In the lab, GaP (F-43m) shows a Poisson's ratio of 0.31 (single crystal), a Knoop hardness of 8.24 GPa, a longitudinal speed of sound of 6.32 km/s (298 K), a transverse speed of sound of 3.75 km/s and a Debye temperature of 446 K (sphalerite). zinc-blende GaP was studied in PBEsol, where its Poisson's ratio (Hill average) equals 0.258, its Vickers hardness (empirical estimate) equals 7.593 GPa, its longitudinal speed of sound in a polycrystal equals 6.163 km/s, its transverse speed of sound in a polycrystal equals 3.522 km/s and its elastic Debye temperature equals 424.9 K. Experimentally, TlCl (CsCl type, Pm-3m) has a Poisson's ratio of 0.33 (300 K, Hill average from single-crystal constants, ultrasonic pulse) and a transverse speed of sound of 1.147 km/s (300 K, Hill average from single-crystal constants, ultrasonic pulse). Experimentally, TlCl (Pm-3m) has a longitudinal speed of sound of 2.26 km/s (298 K) and a Debye temperature of 125 K (from elastic constants). Within PBEsol, TlCl (No. 225) is found to have a Poisson's ratio (Hill average) of 0.355, a longitudinal speed of sound in a polycrystal of 2.314 km/s, a transverse speed of sound in a polycrystal of 1.096 km/s and an elastic Debye temperature of 116.2 K. PdSb3 (No. 204) was studied in PBEsol, where its Poisson's ratio (Hill average) equals 0.345, its longitudinal speed of sound in a polycrystal equals 3.954 km/s, its transverse speed of sound in a polycrystal equals 1.923 km/s and its elastic Debye temperature equals 216.7 K. Within LDA, ordered Si0.125Ge0.875 (No. 215) is found to have a Poisson's ratio (Hill average) of 0.201, a Vickers hardness (empirical estimate) of 8.690 GPa, a longitudinal speed of sound in a polycrystal of 5.447 km/s, a transverse speed of sound in a polycrystal of 3.333 km/s and an elastic Debye temperature of 394.0 K. In experiments on CdS (hexagonal, P63mc), the Poisson's ratio is 0.38 (293 K, polycrystal average from single-crystal data). In experiments on CdS (hexagonal, class 6mm, P63mc), the transverse speed of sound is 1800 m/s (piezoelectrically stiffened shear mode v4D). In experiments on CdS (wurtzite, P63mc), the longitudinal speed of sound is 4.24 km/s and the Debye temperature is 219 K (0 K). zinc-blende CdS (No. 216) was studied in PBE, where its Poisson's ratio (Hill average) equals 0.355, its longitudinal speed of sound in a polycrystal equals 4.093 km/s, its transverse speed of sound in a polycrystal equals 1.943 km/s and its elastic Debye temperature equals 219.4 K. CdZnSc4O8 (F-43m) was studied in PBEsol, where its Poisson's ratio (Hill average) equals 0.320, its longitudinal speed of sound in a polycrystal equals 7.217 km/s, its transverse speed of sound in a polycrystal equals 3.716 km/s and its elastic Debye temperature equals 535.5 K.